{"formula": "Ga2S2Te", "sg": "I41md, no. 109", "case": "(110)-plane biaxial strain: +1.5%", "xc": "r²SCAN", "lattice constant a [Å]": 7.158, "lattice constant c [Å]": 10.38, "density [g/cm³]": 4.137, "mean distance to the nearest neighbour [Å]": 2.358, "shortest distance from Te to its first shell of neighbours [Å]": 2.562, "longest distance from Te to its first shell of neighbours [Å]": 2.562}
{"formula": "BaMgAl3", "sg": "I-4m2, no. 119", "xc": "SevenNet-l3i5 (machine-learned potential)", "elastic constant C44 [GPa]": 18.95, "Poisson's ratio (Hill average)": 0.322, "longitudinal speed of sound in a polycrystal [km/s]": 4.465, "transverse speed of sound in a polycrystal [km/s]": 2.289, "elastic Debye temperature [K]": 260.6}
{"formula": "HfZrZnAg", "sg": "P4mm", "xc": "r²SCAN", "resistivity from phonons at 300 K (in the basal plane) [μΩ cm]": 24.25, "resistivity from phonons at 300 K (along c) [μΩ cm]": 54.09, "electron-phonon coupling constant λ": 0.305, "electrons' mean free path at 300 K [nm]": 6.983}
{"formula": "La3YPd4O10", "sg": "Pm, no. 6", "xc": "r²SCAN", "static permittivity": 17.7}
{"formula": "In6P2As3Sb", "sg": "Pmm2, no. 25", "xc": "r²SCAN", "lattice constant a [Å]": 4.319, "lattice constant b [Å]": 13.01, "lattice constant c [Å]": 6.105, "density [g/cm³]": 5.312, "mean distance to the nearest neighbour [Å]": 2.613}
{"formula": "CdHg2Zn2Se5", "sg": "I-4m2", "case": "+2% biaxial strain in the (001) plane", "xc": "PET-OMat-S (machine-learned potential)", "lowest optical phonon at the zone centre (negative if imaginary) [cm⁻¹]": 24.21}
{"formula": "SrRh2P2", "sg": "I4/mmm, no. 139", "case": "in the BaRh2P2 lattice", "xc": "LDA", "density of states within about 0.2 eV of the Fermi level [states/eV per atom]": 0.553}
{"formula": "Ti2Pt2GeSi", "sg": "R3m, no. 160", "case": "(0001)-plane biaxial strain: -2%", "xc": "HSE06", "calculated band gap [eV]": 1.59}
{"formula": "W2Al2SO7", "sg": "Imm2, no. 44", "xc": "rev-vdW-DF2", "remark": "doubtful: it includes the strain energy of another functional's geometry", "energy of mixing from WAlO4 and WAlS4 in the Cmmm structure [meV/atom]": 188.6}
{"formula": "yttrium fluorosulfide", "sg": "P63mc, no. 186", "xc": "HSE06", "calculated band gap [eV]": 4.27}
{"formula": "CsKNa2S2", "sg": "P4mm, no. 99", "xc": "PET-OMat-S (machine-learned potential)", "energy of formation [eV/atom]": -1.07}
{"formula": "CsKIn2O2", "sg": "Cm, no. 8", "case": "under +3.6% shear between [001] and [010]", "xc": "PET-OMat-S (machine-learned potential)", "remark": "without LO-TO splitting", "top optical phonon [cm-1]": 362}
{"formula": "IrGe", "sg": "P213, no. 198", "xc": "HSE06", "bulk modulus [GPa]": 239}
{"formula": "CaAlIn5", "sg": "P4/mmm, no. 123", "xc": "PET-MAD-S 1.6 (machine-learned potential)", "shear modulus (Hill average) [GPa]": 4.78, "Young's modulus (Hill average) [GPa]": 13.78, "elastic constant C11 [GPa]": 47.76, "elastic constant C12 [GPa]": 33.51, "elastic constant C13 [GPa]": 35.39, "elastic constant C33 [GPa]": 51.28}
{"formula": "CsRbLi2Te2", "sg": "P4mm, no. 99", "xc": "r²SCAN", "calculated band gap [eV]": 2.77}
{"formula": "SnZr2Se3Te3", "sg": "Cm, no. 8", "xc": "rVV10", "density of states within about 0.2 eV of the Fermi level [states/eV per atom]": 0.375, "shear modulus (Hill average) [GPa]": 13.86, "Young's modulus (Hill average) [GPa]": 35.93, "Poisson's ratio (Hill average)": 0.296}
{"formula": "Ca2AlTaO6", "sg": "Fm-3m, no. 225", "xc": "LDA", "mean electron mass [m_e]": 0.72}
{"formula": "B3N2P", "sg": "I-4m2", "case": "-1.6% uniaxial strain along [110]", "xc": "r²SCAN", "mean transverse strain [%]": 0.291}
{"formula": "ScZr2MgN", "sg": "P4/mmm", "xc": "LDA", "density of states within about 0.2 eV of the Fermi level [states/eV per atom]": 0.464}
{"formula": "antifluorite lithium telluride", "case": "(001)-plane biaxial strain: -1.5%", "lab value": "unstrained Li2Te (Fm-3m): volume = 22.93 Å³/atom (diffraction)", "xc": "SevenNet-0 (machine-learned potential)", "volume [Å³/atom]": 22.5}
{"formula": "rock-salt InP", "sg": "Fm-3m", "lab value": "InP (F-43m): volume = 25.03 Å³/atom (diffraction)", "xc": "r²SCAN", "volume [Å³/atom]": 20.7}
{"formula": "CaMgZnAl", "sg": "F-43m, no. 216", "xc": "LAK", "density of states within about 0.2 eV of the Fermi level [states/eV per atom]": 0.270, "mean Fermi velocity [10⁵ m/s]": 10.27}
{"formula": "Nb8AsP7", "sg": "Cmm2", "case": "at 12 GPa", "xc": "HSE06", "remark": "doubtful", "calculated smallest direct gap [eV]": 0.254}
{"formula": "AlInN2", "sg": "P-4m2", "case": "+2% uniaxial strain along [100]", "xc": "SOGGA11", "remark": "without LO-TO splitting", "top optical phonon [cm-1]": 619}